hybrid DFT (HSE06) gives an AlBN2(010) slab (Pmc2_1) (5.0-Å-thick slab) a computed E_g^dir of 4.087 eV. PBE+D4 gives NaCl-type rubidium hydride a computed E_g^dir of 2.914 eV. As measured, it has a band gap of 4.91 eV (powder, optical transmission). PBE+D3(BJ) gives a two-dimensional crystal of ordered In0.5Ga0.5Se (P-3m1) (3-layer slab) a computed E_g^dir of 0.940 eV. DFT-PBE gives a zinc-blende boron monophosphide(110) slab (F-43m) (19.2-Å-thick slab) a computed E_g^dir of 1.453 eV. When BP (F-43m) is measured, the smallest direct gap is 4.25 eV (film, photo- and electroreflectance).